Simulation summary

Formula  Symmetry  measured  Theory  Remark  Formation energy from the elements [eV atom⁻¹]
Fe2RuNi2  I4mm  -  PET-OMat-S (machine-learned potential)  -  0.06
InAl5As6  Pmm2  -  optB88-vdW  doubtful: it includes the strain energy of another functional's geometry  -0.50
AgSbS2  R-3  AgSbS2 (phase not stated): formation enthalpy -103 kJ/mol (298 K, EMF)  DFT-PBEsol  -  -0.18
Pt4GeSi3  R3m  -  DFT-PBE  doubtful: it includes the strain energy of another functional's geometry  -0.47
Pb3ZnSe4  R-3m  -  DFT-PBEsol  -  -0.47
Ba2ZrSnO6  P4/mmm  -  LAK  -  -3.13
Pb3Ge  C2/m  -  DFT-r2SCAN  doubtful: it includes the strain energy of another functional's geometry  0.17
GeGa4Te7  P-3m1  -  rev-vdW-DF2  -  -0.16
Ge2SbInTe5  P3m1  -  rVV10  -  -0.15
GaAlB2N4  Amm2  -  DFT-PBEsol  -  -0.89
B1 LuS  -  formation enthalpy -416.6 kJ/mol (powder, 298 K, Knudsen effusion mass spectrometry with Gibbs-Duhem integration)  r2SCAN+rVV10  -  -2.16
SrReO3  P6_3mc  -  MACE-MPA-0 (machine-learned potential)  doubtful: it relaxed to a cell whose proportions differ from the given one's by over 8%  -2.06